Sc2Te2Se (Cc) (+4.5% shear strain between [010] and [001]) was studied in evGW0@r²SCAN, where its computed band gap equals 1.66 eV.
ZrRhAs (F-43m) was studied in M08-HX, where its computed band gap equals 3.41 eV.
cubic Laves phase Cr2Nb ([110] axis strained uniaxially by +2.4%) was studied in AM05, where its computed band gap equals 0.00 eV.
zinc blende BeS (F-43m) was studied in mBJ, where its computed band gap equals 4.36 eV. Measurements on BeS (F-43m) find a band gap of 5.5 eV.
Be6CdS7 (R3m) was studied in HSE06, where its computed band gap equals 2.61 eV.
Within LDA, BC4CuN4 (P-43m) (-1.2% equibiaxial strain in (111)) is found to have a computed band gap of 3.39 eV.
BN (F-43m) (+0.5% biaxial strain in the (111) plane) was studied in HSE06, where its computed band gap equals 5.87 eV. Experimentally, unstrained BN (cubic, F-43m) has a band gap of 6.0 eV (uncertainty 0.5 eV, X-ray emission spectra).
Within r²SCAN+SOC, InN3Zr2 (C2/m) is found to have a computed band gap of 0.00 eV.
Within HSE06, CdRhNiHg (F-43m) is found to have a computed band gap of 0.00 eV.
Within r2SCAN, BiIn2LaS2Te2 (P2/m) is found to have a computed band gap of 0.28 eV.
Within GW (G0W0 from r²SCAN), NaCuC2 (P4/mmm) (-0.5% uniaxial strain along [100]) is found to have a computed band gap of 2.02 eV.
AgAl (Amm2) was studied in MGGAC, where its computed band gap equals 0.00 eV.
InGa3PSb3 (Pmm2) was studied in HSE06, where its computed band gap equals 0.71 eV.
Au2CaSn2 (P2_1/m) (keeping the BaAu2Sn2 lattice) was studied in TPSS, where its computed band gap equals 0.00 eV.
Within HISS, NiAuBi3 (P21/m) (+4.5% shear strain between [010] and [001]) is found to have a computed band gap of 0.00 eV.
N (C2/c) (under an applied pressure of 8 GPa) was studied in rVV10, where its computed band gap equals 6.15 eV. Experimentally, N2 (Pa-3) has an optical gap of 8.5 eV (film, 6 K, VUV absorption).
As2CdO7Zn (Cc) was studied in r2SCAN, where its computed band gap equals 2.62 eV.
IrNiPtV (Pmmm) was studied in r²SCAN+rVV10, where its computed band gap equals 0.00 eV.
Within AM05, ordered Zr2Ge0.5Si0.5 (I422) is found to have a computed band gap of 0.00 eV.
Hf2InAl (I-4m2) was studied in SCAN, where its computed band gap equals 0.00 eV.
YNi4Sn (Cmmm) was studied in SCAN+rVV10, where its computed band gap equals 0.00 eV.
Al2BaSe4 (Ama2) was studied in HSE06, where its computed band gap equals 3.52 eV.
Within PBEsol, MgZnSe2 (R3m) (at 6 GPa) is found to have a computed band gap of 1.89 eV.
CsRb4F5 (C2/m) was studied in HSE06, where its computed band gap equals 7.51 eV.